How well do first-principles methods describe Sr2Cr3As2O2 (I4/mmm)?

Debye temperature
- lab: 320.3 K (tetragonal Sr2Mn3As2O2-type, ceramic, calorimetric, relaxation calorimetry)
- calculated, DFT (r2SCAN): 403 K